| Formula | Symmetry | Case | Method | Remark | Result | lab value |
|---|---|---|---|---|---|---|
| CuZnP₂O₇ | #15 | - | HSE06 | - | a-axis length 9.543 Å; cell length b 8.224 Å; c-axis length 6.749 Å; calculated density 4.175 g/cm^3; mean nearest-neighbour distance 1.602 Å; angle β between the conventional lattice vectors a and c 114.5 ° | - |
| CsCl₂ | #139 | Sr incorporated on the Cs sublattice, 1 in 10 | B1WC | - | computed largest energy gap near the Fermi level 2.233 eV; computed energy gap between occupied and unoccupied states 2.233 eV; net μ_spin per cell 1 μB; maximum spin magnetic moment on a single atom 0.393 μB | - |
| V₂WPd₁₂ | #87 | - | PET-OMat-S (machine-learned potential) | - | E_f -0.2 eV per atom | - |
| Cs₃RbAg₂P₂ | #6 | neutral vacancy on the P sublattice (9-fold site), 32-atom cell | r2SCAN | - | computed largest energy gap near the Fermi level 1.121 eV; computed energy gap between occupied and unoccupied states 0.000 eV | - |
| Hg₃As₂Cl₂ | #2 | - | HSE06+D3 | - | cell volume per atom 30 Å³/atom | - |
| monoclinic GaTe | #12 | two-dimensional (2D) nanosheet, 2 layers | LDA | - | computed minimum direct band gap 1.366 eV | GaTe (C2/m): band gap 1.67 eV (nanostructure, 4 layers, room-temperature photoluminescence peak) |
| RbLuO₂ | #194 | neutral interstitial Cu atom, 32-atom cell, from the pure elements | vdW-DF-C09 | doubtful: it includes the strain energy of another functional's geometry | defect formation energy 5.1 eV | - |
| RhIn2 | - | (10-10) film, about 13 Å thick, with Mg for the outermost In | PBEsol | - | density of states within about 0.2 eV of the Fermi energy 0.474 states/eV per atom | - |
| ordered In₀.₅Ga₀.₅Bi | - | (110) slab, about 13 Å thick (on the ordered crystal's own axes) | TASK | doubtful | density of states within about 0.2 eV of the Fermi energy 0.337 states/eV per atom | - |
| Rh₄NiSi₂ | #166 | Ge incorporated on the Si sublattice, 1 in 8 | MACE-MPA-0 (machine-learned potential) | - | substitution energy E_sub 0.9 eV | - |
| Co₃Ni₃Cu | #176 | - | HSE06 | - | density of states within about 0.4 eV of the Fermi energy 0.351 states/eV per atom; spin polarisation near the Fermi level -41.76 %; maximum spin magnetic moment on a single atom 2.186 μB | - |
| Y₃MnAl₃SiGe | #174 | - | r2SCAN | - | magnetic moment per atom 0.3 μB per atom | - |
| W₄Mo₄Cr(010) surface | #69 | 9.3 Å film | r2SCAN | doubtful | density of states within about 0.2 eV of the Fermi energy 0.608 states/eV per atom | - |
| BSi₂P | #122 | Sb incorporated on the P sublattice, 1 in 16 | vdW-DF-cx | doubtful: it includes the strain energy of another functional's geometry | substitution energy E_sub 1.9 eV | - |
| La₃In₃Ga | #2 | - | r2SCAN+rVV10 | - | density of states within about 0.4 eV of the Fermi energy 0.769 states/eV per atom | - |
| CdSnAsSb(010) surface | #9 | 17.9 Å film | PBEsol | - | surface energy per unit area 0.5 J/m2 | - |
| Ru₆NiCu₂Al₅ | #99 | Fe incorporated on the Ru sublattice (site 3 of 6), 16.7% Fe | r2SCAN | doubtful | spin polarisation near the Fermi level -23.62 % | - |
| Nb₅B₂P | #69 | As incorporated on the P sublattice, 1 in 4 | PBEsol | - | density of states within about 0.4 eV of the Fermi energy 0.301 states/eV per atom | - |
| Pd2Se3 | R-3c | (0001) surface, 8.2 Å film | r2SCAN | - | vacuum work function 5.4 eV | - |
| CaAg₂S₂(112̄0) surface | #164 | 10.3 Å film | HSE06 | - | surface energy per unit area 0.6 J/m2 | - |
| MgAs₂ | - | (001) slab, about 8 Å thick, with Sb for the outermost As | LDA | - | IP 4.6 eV | - |
| Na2Tl3Br5 | - | (100) film, about 13 Å thick (on the ordered crystal's own axes), with In for the outermost Tl | HSE06 | - | computed minimum direct band gap 3.355 eV | - |
| CaFeCoC₂(100) surface | #119 | 8.5 Å film | HSE06 | - | vacuum work function 4.0 eV | - |
| Ca₂SbAt | #166 | Br incorporated on the At sublattice, 1 in 7 | r2SCAN | - | a-axis length 4.656 Å; c-axis length 22.87 Å; average distance from the dopant site to its 6 nearest neighbors 3.455 Å; relative change in mean atomic volume -1.507 % | - |